Simulation summary

* Ta₄MoS₁₀ (Cm): r²SCAN+rVV10 enthalpy of formation -1.17 eV per atom
* MgBeSn2As4 (I-4): r²SCAN+rVV10 enthalpy of formation -0.30 eV per atom
* OsW7S16 (Cm): HSE06+D3 enthalpy of formation -0.75 eV per atom
* Ti₂Ag (I4/mmm): DFT-PBEsol enthalpy of formation -0.07 eV per atom [expt.: formation enthalpy -6.901 kJ/mol (powder, direct synthesis calorimetry)]
* Sc₃SiS₂ (P3̄m1): DFT-r2SCAN enthalpy of formation -1.65 eV per atom
* MoRhP (Pnma): DFT-r2SCAN enthalpy of formation -0.64 eV per atom
* LiPt₃B (P6̄2m): DFT-r2SCAN enthalpy of formation -0.55 eV per atom
* Hg₄CdS₅ (P3m1): r²SCAN+rVV10 enthalpy of formation -0.31 eV per atom
* Mg₃HfRh₄ (P4/mmm): DFT-r2SCAN enthalpy of formation -0.74 eV per atom
* Hf₂Ge (I4/mcm): DFT-PBEsol enthalpy of formation -0.72 eV per atom
* Sc₃GeTe₂ (Immm): r²SCAN+rVV10 enthalpy of formation -1.26 eV per atom
* Ge3Te2S (P-3m1): r²SCAN+rVV10 enthalpy of formation -0.04 eV per atom
* Ba₂Ag₃In (Cm): DFT-r2SCAN enthalpy of formation -0.33 eV per atom
* KNb₄O₆ (P4/mmm): DFT-r2SCAN enthalpy of formation -2.48 eV per atom
* Fe2NiGa (F-43m): DFT-r2SCAN enthalpy of formation -0.18 eV per atom
* Pd₈ZnSb₂ (Immm): DFT-r2SCAN enthalpy of formation -0.42 eV per atom
* MgNi2Sb (Fm-3m): r²SCAN+rVV10 enthalpy of formation -0.21 eV per atom
* CuAuIn₂Te₂Se₂ (C2): r²SCAN+rVV10 enthalpy of formation -0.34 eV per atom
* M'-TbTaO₄: DFT-HSE06 enthalpy of formation -3.39 eV per atom
* Ba2MgAl7 (C222): r²SCAN+rVV10 enthalpy of formation -0.27 eV per atom
* Ti₂PTe₂ (R3̄m): r²SCAN+D4 enthalpy of formation -1.05 eV per atom
* LaCoN₃ (P2₁/m): DFT-r2SCAN enthalpy of formation -0.41 eV per atom
* TaVO₄ (I4₁md): r²SCAN+rVV10 enthalpy of formation -2.99 eV per atom
* GeSiTe₃ (P3̄1m): DFT-r2SCAN enthalpy of formation -0.06 eV per atom